OsSbP in Pmn2₁ by r2SCAN -> bulk modulus 174 GPa
CaLiSeF in P4/nmm by PET-MAD-S 1.6 (machine-learned potential) -> bulk modulus 51 GPa
ZnPd₂In in Fm3̄m by GAM -> bulk modulus 109 GPa
MgCdS₂ in P3̄m1 by PBEsol -> bulk modulus 79 GPa
TiCo₄Ge₃ in I4/mmm by PET-OMat-S (machine-learned potential) -> bulk modulus 158 GPa
CaB₆ in Pm3̄m by LDA -> bulk modulus 162 GPa; vs experiment: bulk modulus = 170 GPa (powder, synchrotron XRD in a diamond anvil cell at room temperature)
Zr₆CrSb₂ in P6̄2m by PBEsol -> bulk modulus 120 GPa
Ir₇Zn in Fm3̄m by SevenNet-0 (machine-learned potential) -> bulk modulus 293 GPa
Fe₅Al₄Ge in P4/mmm by MACE-MPA-0 (machine-learned potential) -> bulk modulus 149 GPa
Co3IrGe4 in C2/m by r2SCAN -> bulk modulus 160 GPa
Pd₂AsTe₃ in P3̄m1 by r2SCAN -> bulk modulus 50 GPa
CdO in F-43m by r2SCAN -> bulk modulus 108 GPa; vs experiment: CdO (Fm-3m): bulk modulus = 140 GPa
Ba₄AsTe₃ in Pm3̄m by PBEsol -> bulk modulus 33 GPa
ScBiSe3 in P21/m by HSE06 -> bulk modulus 30 GPa
Zr₂NbRh₂ in Immm, lattice fixed to that of Zr₂NbCo₂ by PBEsol -> bulk modulus 274 GPa
TiAgGe₂ in P4/nmm, lattice fixed to that of HfAgGe₂ by PBEsol -> bulk modulus 86 GPa
CaRuC in P4/nmm by HSE06 -> bulk modulus 65 GPa
CsNa2Bi in Pmmn by PET-MAD-S 1.6 (machine-learned potential) -> bulk modulus 10 GPa
Nb3Se4 in P63/m by r2SCAN -> bulk modulus 78 GPa
In4AlN4As in I-4m2 by MACE-MPA-0 (machine-learned potential) -> bulk modulus 101 GPa
MgCu₂Zn₃O₆ in P31m by PBEsol -> bulk modulus 140 GPa
CuAl3P2S2 in P-4m2 by PBEsol -> bulk modulus 89 GPa
IrGa2Al6 in P-62m by PBEsol -> bulk modulus 93 GPa
TiTaIrCo₅ in Pmm2 by PET-OMat-S (machine-learned potential) -> bulk modulus 212 GPa